Computed values

We ran rev-vdW-DF2 on ordered Sn0.5Ge0.5S0.25Se0.75 (Pm) and found that its average electron effective mass is 0.22 m_e. We ran DFT (LDA) on the (100) surface of In2GaAl3As6 (C2/m) (6.8 Å film) and found that its vacuum work function is 4.34 eV. When a (010) film of TiSnO4 (about 10 Å thick ({110} on the underlying tetragonal axes)) is calculated with revPBE, the E_vac − E_CBM is 5.62 eV. We ran DFT-PBEsol on a (110)-cut slab of Hf1 Ni1 Si1 (thickness: approx. 10 Å, indexing: ordered cell, substitution: Pd for outermost Hf) and found that its vacuum work function is 4.66 eV. When fergusonite yttrium orthoniobate (C2/c) is calculated with SevenNet-l3i5 (machine-learned potential), the volume is 12.8 Å³/atom. Experimentally, it has a volume of 12.36 Å³/atom (diffraction). When Ge1 Pb3 Se4 (I4/mmm) is calculated with B3LYP, the theoretical energy band gap is 1.30 eV. We ran DFT-PBE on H3 La4 N3(1 0 0) surface (P2/m) (film thickness 18.0 Å) and found that its E_vac − E_CBM is 2.14 eV. We ran WC on Ge1 Pd1 Pt1 Si1 (Pmn2_1) and found that its theoretical energy band gap is 0.00 eV. When a (11-20) slab of aluminum(III) oxide (Al2O3) (R3m) (film thickness 7.5 Å) is calculated with HSE06@PBE, the valence band maximum below the vacuum level is 7.99 eV. We ran DFT-PBEsol on corundum-type In2O3 (R-3c) and found that its enthalpy of formation is -1.61 eV/atom. Experimentally, it has a formation enthalpy of -925.92 kJ/mol (α, 298 K). We ran DFT (LDA) on WMo2C3 (P-6m2) and found that its DOS within ~0.4 eV of EF is 0.220 states/eV per atom. When Ta2NbTe6 (C2/m) is calculated with DFT-r2SCAN (remark: doubtful: it includes the strain energy of another functional's geometry), the enthalpy of formation is -0.45 eV/atom. When platinum-site palladium in As1 Cu6 Pt1 (Fm-3m) (1/4 substitution) is calculated with DFT-PBE, the a is 7.485 Å, the mean dopant–neighbour distance over the 12 closest atoms is 2.649 Å and the relative change in mean atomic volume is -0.083 %. When the (001) surface of rock-salt ScN (Fm-3m) (20.3 Å film) is calculated with PET-MAD-S 1.6+D3(BJ) (machine-learned potential), the surface energy is 1.83 J m-2. When Pb2SSe (P4/mmm) is calculated with DFT-PBEsol (remark: doubtful: the gap is so narrow that the bands may be crossed or inverted), the theoretical energy band gap is 0.08 eV. In experiments on PbS0.5Se0.5 (alloy, Fm-3m), the band gap is 0.33 eV (300 K). We ran DFT-PBE on the (110) surface of FeCoMnNi (P4mm) (6.1 Å film) and found that its average nearest-neighbor distance ⟨dNN⟩ is 2.420 Å, its separation of the film's two opposite outermost atomic planes is 4.234 Å and its minimum distance between any two atoms is 2.338 Å. When a neutral missing indium atom (next to 1 Ga and 3 S) in ordered In0.75Ga0.25Se0.5S0.5 (R3m) (32-atom simulation cell) is calculated with PBE+D3(BJ), the mean outward displacement of first-shell atoms from the defect site is 0.088 Å and the maximum host-atom displacement Δr_max is 1.183 Å. When C5 Ge1 Pb1 Si4 Sn1 (Pm) is calculated with DFT-PBE, the enthalpy of formation is 0.39 eV/atom. When a sheet of WMoSTe3 (C2/m) (2 layers) is calculated with DFT-r2SCAN, the valence band maximum below the vacuum level is 5.26 eV. We ran DFT-PBEsol on a neutral Ti vacancy in TiTaSi4 (F222) (36-atom cell) and found that its mean outward displacement of first-shell atoms from the defect site is -0.027 Å and its maximum host-atom displacement Δr_max is 0.137 Å. When ordered Ba0.5Ca0.5Hf0.5Zr0.5O3 (I-4) is calculated with PBE0@PBE, the theoretical energy band gap is 6.42 eV. We ran PET-OMAD-S (machine-learned potential) on Hg1 S1 Se3 Sn1 Zn1 (P1) and found that its transverse elastic wave velocity in the polycrystal is 1.698 km/s and its θD^el is 189.5 K. When Hf4PtS8Se2 (Cm) is calculated with PBE+D3(BJ), the volume is 21.6 Å³/atom. We ran DFT-PBE on hcp zinc metal(10-10) surface (film thickness 9.2 Å) and found that its surface energy is 0.53 J m-2. Measurements on Zn (P63/mmc) find a mean surface energy of 0.83 J/m² (solid-vapor, at the melting point). When Co3Ir (Pm-3m) is calculated with PET-OMat-S (machine-learned potential), the mixing enthalpy (reference states: Ir and Co, both in space group Fm-3m) is 36.74 meV/atom. When Cr1 O4 Ti1 (Cmmm) is calculated with DFT-PBE, the net magnetization is 0.33 Bohr magnetons per atom. When As1 Co2 Sb1 Se2(0 0 1) surface (P2_1) (film thickness 17.4 Å) is calculated with DFT (LDA), the theoretical direct band gap is 0.304 eV. We ran DFT-PBEsol on a (0 0 1) slab of cassiterite (tin(IV) oxide) (film thickness 8.0 Å) and found that its surface energy is 2.09 J m-2. We ran DFT-r2SCAN on a neutral missing cadmium atom in ordered Cd0.75Zn0.25S (P-43m) (32-atom simulation cell) (remark: doubtful: the moment doesn't fit the electron count, so bands are partly filled on this k-mesh) and found that its net μ_spin per cell is 0.898 μ_B and its maximum local spin moment is 0.114 μ_B. We ran DFT (LDA) on B2 Ru3 Y1 (P6/mmm) and found that its DOS within ~0.4 eV of EF is 0.648 states/eV per atom. When ordered NbAs0.5P0.5 (Imm2) is calculated with DFT-PBE, the volume is 16.8 Å³/atom. We ran DFT-PBE on C2 Fe3 (I4/mmm) and found that its DOS within ~0.2 eV of EF is 0.960 states/eV per atom, its spin polarization around the Fermi energy is -42.77 % and its maximum local spin moment is 1.935 μ_B.